With AM05, we obtain for MnP-type WP in Pnma (+0.75% biaxial strain in the (001) plane) a density of states within about 0.2 eV of the Fermi level of 0.414 states/eV per atom.

With optB88-vdW, we obtain for bcc iron a net moment of 2.1 μB per atom. In experiments on it, the saturation moment per atom is 2.22 μB (ground state).

Calculations on Cd6S5Se in P3m1 with LAK (remark: doubtful: it includes the strain energy of another functional's geometry) yield an energy of formation of -0.9 eV per atom.

Calculations on Ta2NbWMo2 in Cmm2 with SevenNet-l3i5 (machine-learned potential) yield a volume of 17 Å³ per atom.

Calculations on TiMoS4 in #65 with SCAN (remark: doubtful: it includes the strain energy of another functional's geometry) yield an energy of formation of -0.9 eV per atom.

Calculations on HgNi2Ge in #225 with DFT-PBEsol yield an energy of formation of 0.0 eV per atom.

With DFT-r2SCAN, we obtain for L12 FePd3 a net moment of 1.1 μB per atom. Measurements on it find a saturation moment per atom of 1.147 μB (experimental moment per unit cell).

Calculations on Sn3Si7 in R3m (-2% biaxial strain in the (0001) plane) with DFT-r2SCAN yield a theoretical band gap of 0.0 eV.

With MACE-MPA-0 (machine-learned potential), we obtain for Mn2K2RbF7 in #139 (+1.5% equibiaxial strain in (001)) (remark: not the ground state; without LO-TO splitting) a top optical phonon of 374 cm⁻¹.

With optB88-vdW, we obtain for PtB (platinum monoboride) in #194 (keeping the LiB lattice) a density of states within about 0.2 eV of the Fermi level of 0.364 states/eV per atom and a mean Fermi velocity of 6.328 10⁵ m/s.

With DFT-PBEsol, we obtain for TaBiCa2O6 in #123 a density of states within about 0.2 eV of the Fermi level of 0.113 states/eV per atom.

Calculations on Hg2Cd2S3Se in #156 with Stillinger-Weber (force field) yield an elastic constant C44 of 26.40 GPa, a Poisson's ratio (Hill average) of 0.288, a longitudinal speed of sound in a polycrystal of 3.933 km/s, a transverse speed of sound in a polycrystal of 2.146 km/s and an elastic Debye temperature of 241.5 K.

With DFT (LDA), we obtain for NbHfCN in #123 an energy of formation of -1.4 eV per atom.

Calculations on ZnMg6O7 in #166 (+2% uniaxial strain parallel to [11-20]) with DFT-PBEsol yield a volume of 10 Å³ per atom.

Calculations on B2NSb in #44 with rev-vdW-DF2 yield an energy of formation of 0.6 eV per atom.

With DFT-HSE06, we obtain for Rb4HCl3 in #74 a theoretical band gap of 4.6 eV.

With DFT-PBE, we obtain for Ag3Au3GaSb in R3m (remark: doubtful) a lattice constant c of 23.52 Å.

With DFT-PBE, we obtain for CrMoC in P3m1 a volume of 11 Å³ per atom.

Calculations on Fe3CoMn3 in Cm (+1% biaxial strain in the (100) plane) with DFT-r2SCAN (remark: doubtful) yield a density of states within about 0.2 eV of the Fermi level of 1.490 states/eV per atom, an energy relative to the unstrained cell of 2.800 meV/atom and a mean in-plane stress, positive in tension of 4.290 GPa.

With DFT-PBE, we obtain for Ag2SrSi2 in #139 (at 1 GPa) a change in volume of -1.343 %.

Calculations on BaPbTi2O6 in P4/mmm with LDA (VWN) yield a theoretical smallest direct gap of 1.845 eV.

With SevenNet-0 (machine-learned potential), we obtain for Zn3Mn in Pm-3m (remark: not the ground state) a bulk modulus of 72 GPa.

Calculations on LaSrKTeO6 in #216 with SevenNet-0 (machine-learned potential) (remark: without LO-TO splitting) yield a top optical phonon of 754 cm⁻¹.

Calculations on W2TaN3 in #155 (+2% equibiaxial strain in (0001)) with DFT-r2SCAN yield a lattice constant a of 5.108 Å, a lattice constant c of 8.530 Å, a density of 15.27 g/cm³, a mean distance to the nearest neighbour of 2.216 Å, a shortest distance from N to its first shell of neighbours of 2.215 Å and a longest distance from N to its first shell of neighbours of 2.223 Å.

With BLYP, we obtain for B2 YAu in #221 an elastic constant C44 of 32.11 GPa, a Poisson's ratio (Hill average) of 0.344, a longitudinal speed of sound in a polycrystal of 3.514 km/s, a transverse speed of sound in a polycrystal of 1.713 km/s and an elastic Debye temperature of 199.4 K.

With PET-OMat-S (machine-learned potential), we obtain for W4ZrHf in #216 a volume of 19 Å³ per atom.

Calculations on VZrSiGe in #25 (+2.4% equibiaxial strain in (001)) with vdW-DF-cx yield a density of states within about 0.2 eV of the Fermi level of 0.862 states/eV per atom, an energy relative to the unstrained cell of 13.53 meV/atom and a mean in-plane stress, positive in tension of 5.208 GPa.

With DFT (LDA), we obtain for a sheet of LiO4Cl an ionization potential of 8.1 eV.

With MACE-MPA-0 (machine-learned potential), we obtain for WTi3Si4 in #47 a shear modulus (Hill average) of 55.05 GPa and a Young's modulus (Hill average) of 149.2 GPa.

With DFT-PBEsol, we obtain for ZrHf3O8 in #25 (+1.6% equibiaxial strain in (100)) a mean electron mass of 1.16 electron masses.

Calculations on Cu2TiZr in #99 with EAM (force field) (remark: without LO-TO splitting) yield a top optical phonon of 280 cm⁻¹.

With MACE-MPA-0 (machine-learned potential), we obtain for HfRuV2S8 in P2/m an energy of formation of -0.8 eV per atom.